First-principles data

* antiperovskite Sr₃SbN, H interstitial (Hᵢ): the study of a defect (r2SCAN+rVV10, against HSE06's band edges) defect's formation energy in mid-gap, under the growth that favours it 0.10 eV
* Ta₂O₅ (tantalum pentoxide) (Pnma): HSE06 hybrid DFT calculated least direct gap 4.68 eV; vs measured: Ta2O5 (Amm2): band gap = 4.0 eV (powder, diffuse reflectance)
* W2O3(BO3)2 (R-3c): r2SCAN meta-GGA bulk modulus 29 GPa
* SrPrInS₄ (Pnma): r2SCAN+rVV10 bulk modulus 65 GPa
* BaHfV₂O₈ (C2/m), H interstitial (Hᵢ): derived from HSE06, and from the study of a defect (r2SCAN, against HSE06's band edges) formation energy of H⁺ at hydrogen's donor level 1.18 eV
* K₂HfZr₃N₆ (Amm2): r2SCAN meta-GGA density 5.44 g/cm³, energy above competing phases 3 meV/atom, cohesive energy 6.05 eV/atom
* MgC₂ (magnesium acetylide) (P4₂/mnm): r2SCAN meta-GGA electronic permittivity by r2SCAN 3.91
* HfTaFeCoAs₂ (Pmn2₁), (010) surface, no spin: r2SCAN meta-GGA surface energy 2.06 J/m2
* LiBaThZnSi₂ (P3m1): r2SCAN meta-GGA formation energy -0.48 eV/atom
* Mn₂Ni₃Si (P6₃/mmc), (101̄0) surface: r2SCAN meta-GGA surface energy 2.18 J/m2
* gupeiite (triiron silicide), (110) surface: r2SCAN meta-GGA (remark: on (110), next to Fe) barrier to splitting gaseous H2O in r2SCAN 0.12 eV, barrier to splitting adsorbed H2O in r2SCAN 0.60 eV, transition-state energy for splitting H2O in r2SCAN 0.12 eV, energy of H2O's fragments side by side in r2SCAN -1.06 eV
* HgZnSn₂P₄ (I4̄): HSE06 hybrid DFT calculated least direct gap 1.09 eV
* BaPb₂As₂ (R3̄m): vdW-DF3-opt2 density 7.30 g/cm³, energy above competing phases -66 meV/atom
* ScTiN₂ (Fd3̄m): r2SCAN meta-GGA density 4.87 g/cm³, energy above competing phases -2 meV/atom, cohesive energy 6.63 eV/atom, states at Fermi level 0.30 per eV per atom
* BiRuS (P21/c): r2SCAN meta-GGA formation energy -0.36 eV/atom
* Tl₄AlBr₃Cl₄ (P6₃), S-on-Cl substitution (SCl): r2SCAN+rVV10, against HSE06's band edges dopant acceptor level above the valence-band top 1.07 eV, defect's deepest level, from the nearer band edge 1.07 eV
* ThTi2O6 (P-31m): an optimally tuned hybrid (PBE-based, with a spin-orbit correction) calculated excess of the least direct gap over the band gap, by the optimally tuned hybrid 0.13 eV
* Na2BiCu4O8 (P21/m): r2SCAN meta-GGA volume 12.4 Å³/atom
* CuGa₂O₂(PO₄) (C2/m): HSE06 hybrid DFT formation energy -1.90 eV/atom
* Sb₃AsS₄Br₃Cl (P1), (101) surface: r2SCAN meta-GGA surface energy 0.07 J/m2
* TlY₂Cl₇ (P2₁/c): r2SCAN+rVV10 density 3.90 g/cm³, energy above competing phases -10 meV/atom, cohesive energy 4.46 eV/atom; vs measured: TlY2Cl7 (phase not stated): density = 3.77 g/cm³ (single crystal, 5% Ce-doped)
* TaNi₆Te₂ (Cmmm), (010) surface, no spin: r2SCAN meta-GGA work function 4.10 eV
* Al2VTe4 (P-3m1): r2SCAN+rVV10 shear modulus 17 GPa, Young's modulus 44 GPa
* Hf3P2S2 (Cmmm): DFT (PBEsol) formation energy -1.42 eV/atom
* ordered In₀.₅Al₀.₅Cl₂ (P2₁/c), (001) surface: r2SCAN meta-GGA surface energy 0.05 J/m2
* CaNdAlO₄ (Cmcm), (010) surface: the study of adsorption in HSE06 (starting from r2SCAN's structures) adsorption energy of OH by HSE06 1.52 eV
* Y₃Zr₃AuBi₂ (P6̄2m): r2SCAN meta-GGA formation energy -0.60 eV/atom
* Hf3Pt3Sb4 (I-43d): HSE06 hybrid DFT calculated least direct gap 1.49 eV
* AsTe₂ (C2/m): r2SCAN+D4 density 6.00 g/cm³, energy above competing phases 71 meV/atom, states at Fermi level 0.18 per eV per atom
* RbTaNb₂O₈ (Cmc2₁): r2SCAN+rVV10 volume 15.5 Å³/atom
* WIr6 (P63/m), (11-20) surface: r2SCAN meta-GGA surface energy 3.03 J/m2
* K₇BaW₈O₂₄ (Pm3̄m): r2SCAN meta-GGA shear modulus 131 GPa, Young's modulus 329 GPa